Computed values

Q: What does DFT (PBEsol) give for Pd2Ca2Ge (Fdd2, No. 43) (+0.5% (100) biaxial strain)?
A: The maximum first-shell Ge–neighbour separation r_max is 2.514 Å and the strain along the (100) plane normal is -0.498 %.

Q: What does DFT (PBE) give for Pt3CaSrO8 (R3m, No. 160) ([11-20] axis strained uniaxially by -2.4%)?
A: The V/N is 14.0 Å³/atom.

Q: What does DFT (r2SCAN) give for cubic SrCl2?
A: The K0 is 38 GPa.
In the lab, SrCl2 (Fm-3m) shows a bulk modulus of 36.81 GPa (fluorite, single crystal, 298 K, adiabatic, Hill average from single-crystal elastic constants, Brillouin scattering).

Q: What does DFT (PBE) give for L10 PdFe (pressurized to 10 GPa) (remark: without LO-TO splitting)?
A: The top zone-centre optical mode is 272 cm-1.

Task: estimate the hybrid DFT (HSE06) result for ordered Hg0.625Zn0.375S0.875Se0.125 (P3m1, No. 156).
Answer: computed direct gap Eg,dir 0.411 eV

Q: What does DFT (PBE) give for Al8C3N4 (R-3m) (at 2.5 GPa)?
A: The computed E_gap is 0.00 eV.

Task: estimate the GW (G0W0@PBE) result for macedonite (TiPbO3) (-0.8% (110) biaxial strain).
Answer: computed direct gap Eg,dir 3.887 eV

Task: estimate the DFT (PBE) result for Cu3TaAs2I2 (Cmm2) (-0.75% biaxial strain in the (010) plane) (remark: doubtful).
Answer: effective mass of electrons 0.96 m_0

Task: estimate the vdW-DF2 result for PbHg4Se5 (Imm2) (remark: doubtful).
Answer: effective mass of electrons 0.32 m_0

Q: What does r2SCAN+D3(BJ) give for BiI (Fm-3m, No. 225)?
A: The volumetric mass density is 7.544 g cm⁻³, the nearest-neighbor distance averaged over all atoms is 3.331 Å, the a-axis lattice constant is 6.662 Å and the minimum Bi–neighbor distance d_min is 3.331 Å.

Q: What does HSE06@PBE give for Cs2Sn2Cl3Br3 (P-4m2) (+3.6% uniaxial strain along [100], other dimensions held)?
A: The computed direct gap Eg,dir is 1.452 eV.
In the lab, unstrained CsSnCl1.5Br1.5 (alloy, Pm-3m) shows a band gap of 2.26 eV (diffuse reflectance).

Task: estimate the PET-OMat-S (machine-learned potential) result for TaVC2 (P-6m2).
Answer: V/N 10.1 Å³/atom